At the PBE level, P2SiWO8 [Pm] (remark: doubtful: it includes the strain energy of another functional's geometry) shows a formation energy of -1.71 eV per atom. According to MACE-MPA-0 (machine-learned potential), CaTi2SnO6 [Fm-3m] has a formation energy of -2.79 eV per atom. At the LDA level, GaN (gallium nitride) (+3% biaxial strain parallel to (11-20)) shows a volume of 11.6 Å³ per atom. Experimentally, unstrained GaN (P63mc) has a volume of 11.52 Å³/atom (diffraction). According to PBE+U, Cu6CrMn2F18 [P-3m1] has a net magnetic moment of 0.30 μB per atom. According to SCAN, Al2 Mg1 O6 Sn1 [R32] (pressurized to 8 GPa) has a volume of 9.1 Å³ per atom. According to PBEsol, ordered Cd0.25Zn0.75S0.75Se0.25 [R3m] (uniaxial strain ∥ [0001]: -1.5%, transverse dimensions constant) has a mean distance to the nearest neighbour of 2.361 Å, a shortest distance from S to its first shell of neighbours of 2.329 Å and a longest distance from S to its first shell of neighbours of 2.492 Å. According to PBEsol, WZ indium arsenide has a volume of 28.3 Å³ per atom. When InAs (F-43m) is measured, the volume is 27.79 Å³/atom (diffraction). According to PBEsol, Fe2 Mn2 Ni3 Pd1 [P4mm] has a formation energy of 0.03 eV per atom. According to PBE, alpha-MnTe [P63/mmc] (spins ferromagnetic) has a volume of 22.8 Å³ per atom. In the lab, MnTe (P63/mmc) shows a volume of 25.25 Å³/atom (diffraction). According to PET-OMat-S (machine-learned potential), Al1 Co4 Fe2 Ge1 [P4/nmm] has a shear modulus (Hill average) of 81.86 GPa, a Young's modulus (Hill average) of 214.5 GPa, an elastic constant C11 of 327.2 GPa, an elastic constant C12 of 80.18 GPa, an elastic constant C13 of 158.3 GPa and an elastic constant C33 of 248.2 GPa. According to SevenNet-l3i5 (machine-learned potential), ScAlAs2 [P4/mmm] has a bulk modulus of 82 GPa. According to GFN1-xTB (tight binding), ordered Si0.5Ge0.5 [P-3m1] (uniaxial strain ε = -4.5% along [0001]) (remark: doubtful: the gap is so narrow that the bands may be crossed or inverted) has a calculated smallest direct gap of 0.624 eV. According to Tersoff (force field), C1 Si9 [Cm] (uniaxial strain ε = -2.4% along [001]) has an energy relative to the unstrained cell of 6.352 meV/atom and a uniaxial stress, positive in tension of -4.817 GPa. At the PBE level, rock-salt lead telluride [Fm-3m] (uniaxial strain ε = +1.2% along [001]) (remark: without LO-TO splitting) shows a highest zone-center phonon frequency of 41 cm⁻¹. In the lab, unstrained PbTe (Fm-3m) shows a highest zone-centre phonon of 31.69 cm⁻¹ (300 K, zone-centre TO phonon). At the PBEsol level, Au1 Cu2 Sn1 [Pmmn] shows a density of states within about 0.2 eV of the Fermi level of 0.258 states/eV per atom. At the PBEsol level, Hg3 S2 Se3 Te1 Zn3 [P31m] shows a calculated band gap of 0.00 eV. According to PET-MAD-S 1.6 (machine-learned potential), Ag2 Br1 F1 [P4/mmm] has a formation energy of -0.77 eV per atom. At the PBE level, ordered Mg0.25Cd0.5Zn0.25O [P3m1] shows a hole mass (harmonic mean over directions) of 0.351 m_e. According to MACE-MPA-0 (machine-learned potential), AgRuOS [R3m] has a lowest optical phonon at the zone centre (negative if imaginary) of -74.40 cm⁻¹. According to PET-OMAD-S (machine-learned potential), In2 N7 Sc4 Y1 [R3m] has a volume of 12.0 Å³ per atom. At the SevenNet-l3i5+D3(BJ) (machine-learned potential) level, Au1 F5 K2 [Cmcm] (remark: without LO-TO splitting) shows a highest zone-center phonon frequency of 548 cm⁻¹. At the r2SCAN level, C1 Si1 Ti4 [Imma] (remark: doubtful: it includes the strain energy of another functional's geometry) shows a formation energy of -0.34 eV per atom. According to PBE, ordered Sn0.2Si0.8C [R3m] has a lattice constant a of 3.194 Å, a lattice constant c of 39.41 Å, a density of 4.164 g/cm³, a mean distance to the nearest neighbour of 1.910 Å, a shortest distance from C to its first shell of neighbours of 1.850 Å and a longest distance from C to its first shell of neighbours of 2.066 Å. According to AM05, MnFePt6 [Fm-3m] has a density of states within about 0.2 eV of the Fermi level of 0.883 states/eV per atom, a spin polarisation near the Fermi level of -3.05 % and a largest spin moment on one atom of 3.785 μB. At the PET-OMat-S (machine-learned potential) level, Sb3N5 [Imm2] shows a lowest optical phonon at the zone centre (negative if imaginary) of 109.3 cm⁻¹. At the r2SCAN+rVV10 level, ordered W0.5Mo0.5S2 [C2/m] (pressurized to 3 GPa) (remark: doubtful) shows a mean electron effective mass of 0.51 electron masses. At the GFN1-xTB (tight binding) level, Ge1 Si5 [Pmma] (uniaxial strain ε = -1.6% along [010]) shows a calculated band gap of 0.33 eV. At the rSCAN level, a sheet of AlP (aluminum phosphide) shows an electron affinity of 2.83 eV. According to PBEsol, ordered CaZr0.5Ti0.5O3 [R3m] has a hole mass (harmonic mean over directions) of 1.391 m_e and an energy relative to the P4/mmm structure of -47.24 meV/atom. At the revPBE+D3(BJ) level, GaPSe4 [I-4] (-2.4% biaxial strain in the (001) plane) (remark: doubtful: it relaxed to a cell whose proportions differ from the given one's by over 8%) shows a calculated smallest direct gap of 1.592 eV. According to PBE, Ge1 Hf1 O8 Ti2 [Cm] has a volume of 12.2 Å³ per atom. According to PBE, a sheet of Pb1 Sb2 Te4 has a mean distance to the nearest neighbour of 3.109 Å, a height between the outermost atoms of 11.25 Å, a lattice constant a of 4.398 Å and a mean distance from the Pb site to its 6 nearest neighbours of 3.243 Å.